Computed values

formula & space group & case & experimental value & theory & result \\
\hline
Ag2CuSbS4 & I-42m & - & - & HSE06 & V/N 22.8 A^3/atom \\
Ca3Ni2Al9 & Immm & (011) facet, NM calculation & - & r²SCAN+rVV10 & work function Φ 4.01 eV \\
orthorhombic iron disilicide & - & - & Young's modulus = 205 GPa & PBEsol & modulus of rigidity 137 GPa; Young's modulus 333 GPa \\
ThOTe & P4/nmm & - & optical gap = 1.45 eV (at an unstated temperature, by optical absorption, on a single crystal) & HSE06 & calculated direct band gap 1.42 eV \\